Within DFT (r2SCAN), the (11-20) surface of KRhSe2 [R-3m] (5.8 Å film) is found to have a calculated band gap of 0.00 eV.
The (001) facet of scheelite-type calcium molybdate (8.5 Å slab) was studied in DFT (r2SCAN), where its calculated band gap equals 3.76 eV. Experiment gives bulk CaMoO4 (tetragonal scheelite, I41/a) a band gap of 4.5 eV (single crystal, optical absorption).
Within HISS, the (110) surface of Sr2MgBi2 [Cmc21] (9.4 Å film) is found to have a calculated band gap of 1.01 eV.
Ag3Br2Cl3 [Cm] was studied in DFT-PBEsol, where its calculated band gap equals 0.00 eV.
PdZn$_5$ [Amm2] was studied in mBEEF, where its calculated band gap equals 0.00 eV.
The (110) facet of BaCaZn [I4mm] (13.6 Å slab) was studied in hybrid DFT (HSE06), where its calculated band gap equals 0.00 eV.
Within HISS, the (010) facet of RhCu$_5$Al$_6$ [Cmmm] (18.9 Å slab) is found to have a calculated band gap of 0.00 eV.
The (11$\bar{2}$0) facet of TiPo [P6$_3$/mmc] (9.3 Å slab) was studied in DFT (r2SCAN), where its calculated band gap equals 0.00 eV.
The (100) facet of Ir$_3$Zn [Imm2] (5.4 Å slab) was studied in MGGAC, where its calculated band gap equals 0.00 eV.
TaAlCu4 [F-43m] was studied in DFT (r2SCAN), where its calculated band gap equals 0.00 eV.
Within hybrid DFT (HSE06), Al4Ir2CoNi [C2/m] is found to have a calculated band gap of 0.00 eV.
Within HISS, a (100)-oriented film of SrMg$_2$PtGa (thickness of about 9 Å, with substitution of the outermost Ga by Al) is found to have a calculated band gap of 0.00 eV.
The (10$\bar{1}$0) facet of BaIrGa$_2$ [P6$_3$/mmc] (3.7 Å slab) was studied in hybrid DFT (HSE06), where its calculated band gap equals 0.00 eV.
A (11-20) film of V2AlC (about 7 Å thick (on the ordered crystal's own axes), with Sn for the outermost Al) was studied in hybrid DFT (HSE06), where its calculated band gap equals 0.00 eV.
The (010) surface of K2VCl3F [Immm] (12.2 Å film) was studied in hybrid DFT (HSE06) (remark: not the ground state), where its calculated band gap equals 2.91 eV.
Within hybrid DFT (HSE06), the (110) facet of ScHfRuCo [P4mm] (6.7 Å slab) is found to have a calculated band gap of 0.00 eV.
The (110) facet of TaIrZn$_2$ [F$\bar{4}$3m] (6.5 Å slab) was studied in hybrid DFT (HSE06), where its calculated band gap equals 0.00 eV.
The (110) facet of YScAg$_4$ [P4/mmm] (10.1 Å slab) was studied in hybrid DFT (HSE06), where its calculated band gap equals 0.00 eV.
BaSrY$_2$O$_5$ [Cm] was studied in hybrid DFT (HSE06), where its calculated band gap equals 4.66 eV.
Within hybrid DFT (HSE06), Ta2B [I4/mcm] is found to have a calculated band gap of 0.00 eV. When Ta2B (I4/mcm) is measured, the band gap is 0 eV (C16 (Al2Cu type), a metal, no gap).
Within PBEsol+DMFT, YScFe$_2$CGe$_2$ [Cm] is found to have a calculated band gap of 0.00 eV.
The (10$\bar{1}$0) facet of SiSn [P$\bar{3}$m1] (slab thickness 11.0 Å, H-passivated) was studied in DFT (r2SCAN), where its calculated band gap equals 0.93 eV.
The (11$\bar{2}$0) facet of VMoMnFeAl [R3m] (4.1 Å slab) was studied in hybrid DFT (HSE06), where its calculated band gap equals 0.00 eV.
Within SOGGA, a nanosheet of HfSnS$_2$Te$_2$ [P2/m] (layer count 1) is found to have a calculated band gap of 0.00 eV.